Computed values

[HISS] PdSeO₃ (palladium selenite) (C2/m, monoclinic), freestanding sheet, 2 ML: theoretical minimum direct band gap = 3.242 eV, m_h* (harmonic average over directions) = 1.913 m₀
[DFT-r2SCAN] CMo₃N₅Nb₃ (P3m1, trigonal), Si at the C position, 1 out of 4: a = 2.968 Å, cell parameter along the c axis = 16.68 Å, average bond length at the dopant site (6 nearest neighbors) = 2.331 Å, change in average atomic volume = 2.111 %
[rVV10] CoFeTe₄ (P2/m, monoclinic), freestanding sheet, thickness 1 layer: magnetization M = 0.26 μ_B/atom
[OFR2] CuGaNSr (P4/nmm, tetragonal): density of states within about 0.4 eV of the Fermi energy = 0.294 states/eV per atom
[DFT-PBEsol] Pt2NiAg (R-3m): atomic volume = 14.3 Å³/atom
[DFT-r2SCAN] F₃LiNi (R3̄, rhombohedral), neutral antisite Ni on the Li sublattice, supercell size: 40 atoms: largest atomic shift in the host crystal = 0.092 Å
[DFT-PBEsol] Sr₄Zn (I4/m, tetragonal), (101) surface plane, 14.9 Å thick: work function Φ = 2.53 eV
[MVS] PdRh₈ (I4/mmm, tetragonal), (100) surface plane, 8.0 Å thick: density of states within about 0.2 eV of the Fermi energy = 1.785 states/eV per atom
[optB88-vdW] Ge₂PtZr₂ (P4/mbm, tetragonal), neutral Pt vacancy, 30 atoms per supercell, pure elements as reference (remark: doubtful: it includes the strain energy of another functional's geometry): formation energy E_f = 2.00 eV
[DFT-HSE06] La2NiAu2 (C2/m), (010) surface, 4.0 Å film: theoretical electronic band gap = 0.00 eV
[DFT-r2SCAN] Ba₂FeO₉Sn₂Sr (P3m1, trigonal): ΔH_f = -2.34 eV per atom
[DFT-HSE06] CdSn₄Te₅ (I4/mmm, tetragonal), neutral Te vacancy (next to 1 Cd and 5 Sn), 50 atoms per supercell, pure elements as reference (remark: doubtful: it includes the strain energy of another functional's geometry): formation energy E_f = 2.26 eV
[vdW-DF3-opt1] V4WRu (P4/mmm): density of states within about 0.2 eV of the Fermi energy = 0.581 states/eV per atom
[DFT-HSE06] AlBaCuZn (R3m, rhombohedral), Cd at the Al position, 1 out of 8: density of states within about 0.4 eV of the Fermi energy = 0.438 states/eV per atom
[DFT-HSE06] Y2RhGa3 (P63/mmc), (10-10) surface, 14.2 Å film: theoretical electronic band gap = 0.00 eV
[DFT-HSE06] In2Al4PSb5 (P1): theoretical width of the largest electronic gap close to E_F = 1.037 eV, theoretical energy gap between occupied and unoccupied states = 1.037 eV
[WC] Hf2GaAl3 (R-3m): density of states within about 0.4 eV of the Fermi energy = 0.365 states/eV per atom
[DFT-HSE06] F₆TaTl (R3̄m, rhombohedral), (112̄0) surface plane, 7.8 Å thick: theoretical minimum direct band gap = 6.502 eV
[DFT-HSE06] Pd₃V₁₃ (Amm2, orthorhombic): density of states within about 0.4 eV of the Fermi energy = 0.729 states/eV per atom
[DFT-HSE06] Co₇Ni₅Pd₂ (P3m1, trigonal) (remark: doubtful: the run may have ended in a false, metastable or unconverged electronic or spin state): density of states within about 0.4 eV of the Fermi energy = 0.339 states/eV per atom, spin polarisation near the Fermi level = -33.79 %, largest local magnetic moment (spin contribution) = 2.091 μ_B
[DFT-HSE06] YbB₁₂ (ytterbium dodecaboride) (Fm3̄m, cubic), (001) surface plane, 7.5 Å thick (remark: doubtful: it includes the strain energy of another functional's geometry): surface energy γ = 4.10 J m⁻²
[optB88-vdW] Al₅GaSb₆ (R3, rhombohedral), Hg at the Ga position, 1 out of 4: theoretical width of the largest electronic gap close to E_F = 0.711 eV, theoretical energy gap between occupied and unoccupied states = 0.000 eV
[DFT-PBEsol] CdHgTe2, (001) film, about 12 Å thick (on the ordered crystal's own axes), with S for the outermost Te: EA = 4.45 eV
[r2SCAN+D3(BJ)] gamma-cesium lead iodide (remark: doubtful: it includes the strain energy of another functional's geometry): ΔH_f = -1.44 eV per atom [measured: formation enthalpy = -538.9 kJ/mol, or -1.117 eV/atom (solution calorimetry in DMSO)]
[DFT-HSE06] S₂Zr₅ (C2/c, monoclinic), (001) surface plane, 12.7 Å thick (remark: doubtful: it includes the strain energy of another functional's geometry): surface energy γ = 1.74 J m⁻²
[DFT-r2SCAN] B₂Pt₃ (R3̄c, rhombohedral), C at the B position, 1 out of 16: substitution energy = 3.09 eV
[HISS] RbCoBiCl6 (P312), (11-20) surface, 6.7 Å film (remark: doubtful: it includes the strain energy of another functional's geometry): surface energy γ = 0.06 J m⁻²
[DFT-r2SCAN] M-fergusonite lutetium niobate, Ru at the Nb position, 25% Ru doping: total magnetic moment per cell = 1 μ_B, largest local magnetic moment (spin contribution) = 0.542 μ_B
[DD-r2SCANH+SOC] CdRaSb₂Sr (Cmc2₁, orthorhombic), Bi at the Sb position (8-fold site), 1 out of 12: theoretical width of the largest electronic gap close to E_F = 0.935 eV, theoretical energy gap between occupied and unoccupied states = 0.935 eV
[r2SCAN+D3(BJ)+SOC] HfNb₂Sn (P2₁/m, monoclinic), (010) surface plane, 5.4 Å thick (remark: doubtful: it includes the strain energy of another functional's geometry): surface energy γ = 2.37 J m⁻²
[DFT-r2SCAN] Br₃CaTl (P2₁/m, monoclinic), freestanding sheet, 2 ML: theoretical electronic band gap = 4.27 eV
[DFT-PBEsol] barite (barium sulfate), (001) surface plane, 10.7 Å thick: EA = 1.27 eV